{"formula": "AlTiGeN", "sg": "P-6m2", "case": "at 1.5 GPa", "xc": "rev-vdW-DF2", "V/N [A^3/atom]": 15.9}
{"formula": "Pt2S3Se", "sg": "No. 156", "xc": "optB88-vdW", "V/N [A^3/atom]": 20.6}
{"formula": "4H-SiC", "sg": "P63mc", "case": "+1% biaxial strain in the (0001) plane", "xc": "GFN1-xTB (tight binding)", "V/N [A^3/atom]": 11.5, "experiment": "unstrained SiC (51-layer polytype, R3m): volume = 10.34 Å³/atom (diffraction)"}
{"formula": "FeMn2CSn", "sg": "P4/mmm", "xc": "PBE", "V/N [A^3/atom]": 11.7}